Calculated properties

Within DFT (r2SCAN), a neutral Ta vacancy (next to 4 Ta and 12 V) in AuV₈Ta₃ (P3m1) (calculated in a cell of 36 atoms) is found to have a mean density of states in a window of roughly ±0.4 eV centred on E_F of 1.081 states/eV per atom.
TiZrTe₃(010) (P2₁/m) (5.7 Å thin film) was studied in DFT (r2SCAN), where its VBM depth below vacuum equals 4.7 eV.
Cd substituting for Ag (site 3 of 3) in CaAg6Al6 (C2/m) (1 in 12) was studied in hybrid DFT (HSE06), where its substitution energy E_sub equals 0.5 eV.
Neutral F at an interstitial site in Cu₂LuO₄ (I4₁/a) (calculated in a cell of 28 atoms) was studied in DFT (r2SCAN), where its maximum host-atom displacement equals 1.043 angstrom.
SnAgBa(100) (P4/nmm) (4.9 Å thin film) was studied in hybrid DFT (HSE06) (remark: doubtful), where its mean density of states in a window of roughly ±0.2 eV centred on E_F equals 0.373 states/eV per atom.
The (001) surface of CoPd2 (Immm) (12.1 Å film) was studied in DFT-PBEsol, where its mean distance to the closest neighbouring atom equals 2.602 angstrom, its distance between the top and bottom atomic planes of the slab equals 10.65 angstrom and its minimum atomic pair distance r_min equals 2.585 angstrom.
Within DFT (r2SCAN), In substituting for Ga in Ag2Ga2SSe3 (C2) (1 in 8) is found to have a lattice parameter along the a axis of 12.39 angstrom, a b lattice parameter of 6.033 angstrom, a lattice parameter c of 5.894 angstrom, an average distance from the dopant site to its 4 nearest neighbors of 2.561 angstrom and a relative variation of the volume per atom of 1.450 %.
A thin film exposing the (100) face of Mg₂BaGe₂ (t ≈ 9 Å, outermost Mg atoms replaced with Zn) was studied in hybrid DFT (HSE06) (remark: doubtful), where its E_vac − E_F equals 3.3 eV.
N substituting for As (next to 4 Ga) in In2Ga3As2Sb3 (Cm) (1 in 6) was studied in DFT (r2SCAN), where its lattice parameter along the a axis equals 14.08 angstrom, its b lattice parameter equals 4.270 angstrom, its lattice parameter c equals 10.45 angstrom, its average distance from the dopant site to its 4 nearest neighbors equals 2.069 angstrom and its relative variation of the volume per atom equals -4.161 %.
Fe₂Mn₅(110) (C2/c) (7.9 Å thin film) was studied in DFT-PBEsol (remark: doubtful), where its mean density of states in a window of roughly ±0.2 eV centred on E_F equals 1.165 states/eV per atom, its spin polarisation of the electronic states near the Fermi level equals 5.16 % and its maximum local spin moment equals 3.288 μ_B.
A 2D form of SnTi₂NbS₈ (C2) (3-layer-thick film) was studied in HSE06+D3(BJ), where its calculated VBM–CBM gap equals 0.0 eV.
RhAg₂Br₆ (P-31m) was studied in HSE06+D3(BJ) (remark: doubtful: it includes the strain energy of another functional's geometry), where its ΔH_f equals -0.6 eV/atom.
Ni₄Ir (I4/m) was studied in DFT-PBEsol, where its atomic volume equals 11 A^3/atom.
Within HISS, a neutral In-on-Ga antisite (site 1 of 3) in In3Ga3S2Se4 (P3m1) (36-atom cell) is found to have a calculated maximum bandgap in the neighbourhood of the Fermi energy of 1.238 eV and a calculated HOMO-LUMO gap of 1.238 eV.
Within PET-OMat-S (machine-learned potential), CoFeSi(10-10) (P-62m) (5.1 Å thin film) is found to have a surface energy σ of 2.4 J m-2.
Within DFT-PBEsol, a neutral Pt vacancy in Pt₂Sc₂Mg (P4/mbm) (calculated in a cell of 30 atoms) is found to have a mean density of states in a window of roughly ±0.4 eV centred on E_F of 0.749 states/eV per atom.
Experiment gives AlAgO2 (R-3m) an optical gap of 3.6 eV (powder, diffuse reflectance). Within hybrid DFT (HSE06), delafossite AlAgO₂ (R-3m) is found to have a calculated maximum bandgap in the neighbourhood of the Fermi energy of 2.865 eV and a calculated HOMO-LUMO gap of 2.865 eV.
In experiments on AgAlSe2 (I-42d), the volume is 23.83 Å³/atom (diffraction). chalcopyrite AgAlSe2 (I-42d) was studied in DFT-PBEsol, where its atomic volume equals 24 A^3/atom.
Within EAM (force field), AlWTi₂ (Fm-3m) is found to have an atomic volume of 18 A^3/atom.
A neutral N vacancy (site 2 of 3) in Nb₄Ta₄CN₃ (P3m1) (calculated in a cell of 48 atoms) was studied in DFT (r2SCAN), where its mean density of states in a window of roughly ±0.4 eV centred on E_F equals 0.471 states/eV per atom.
In experiments on MnPt (P4/mmm), a = 2.726, c = 3.712 Å (diffraction). Within DFT (r2SCAN), MnPt (P4/mmm) is found to have a lattice parameter along the a axis of 2.847 angstrom and a lattice parameter c of 3.646 angstrom.
Within hybrid DFT (HSE06), CuSrGe(11-20) (P6₃/mmc) (4.1 Å thin film) (remark: doubtful: it includes the strain energy of another functional's geometry) is found to have a surface energy σ of 0.9 J m-2.
Within MS1, a neutral Si vacancy (next to 2 Cu and 1 Si) in Cu₂Ba₃Si₄ (C2/m) (vs. pure elements, 27 atoms/cell) (remark: doubtful: it includes the strain energy of another functional's geometry) is found to have a ΔE_f of 1.3 eV.
In experiments on Sb2Se3 (Pnma), the electron affinity is 4.15 eV. Within DFT (LDA), a sheet of orthorhombic Sb2Se3 (Pnma) (2 layers) is found to have an E_vac − E_CBM of 4.6 eV.
SnFe₂F₆ (C2/m) was studied in DFT (LDA), where its maximum local spin moment equals 3.604 μ_B.
Within PET-OMat-S (machine-learned potential), VTaGe (P4/nmm) is found to have a G_VRH of 46.02 GPa, a Young's modulus (Voigt–Reuss–Hill average) of 127.5 GPa, an elastic modulus C11 of 215.8 GPa, an elastic modulus C12 of 213.4 GPa, an elastic modulus C13 of 118.5 GPa and an elastic modulus C33 of 341.4 GPa.
Ti₃N (P6₃22) was studied in DFT (r2SCAN) (remark: doubtful: the average over energy may be far from the value at the Fermi level itself, and can even change the other way), where its mean density of states in a window of roughly ±0.4 eV centred on E_F equals 0.639 states/eV per atom.
Ag₄Mg₄Sr₃Ba (Amm2) was studied in DFT (LDA) (remark: doubtful: it includes the strain energy of another functional's geometry), where its energy relative to the composition-weighted average of BaMgAg and SrMgAg in their I4/mmm forms equals 1.075 meV atom⁻¹.
Within DFT (r2SCAN), Ti3NbAl8 (Cm) is found to have a ΔH_f of -0.5 eV/atom.
Co substituting for Pd in Sc2Pd (Fd-3m) (1 in 8) was studied in hybrid DFT (HSE06) (remark: doubtful: it includes the strain energy of another functional's geometry), where its substitution energy E_sub equals 2.3 eV.
Within BEEF-vdW, a Ti-on-Hf substitution in ZnCuRhHf (F-43m) (on 1 of 8 sublattice sites) is found to have a mean density of states in a window of roughly ±0.4 eV centred on E_F of 0.660 states/eV per atom.
Within DFT-PBEsol, a Mn-on-Cu substitution in CuRhIrSi (F-43m) (on 1 of 8 sublattice sites) is found to have a substitution energy E_sub of -0.2 eV.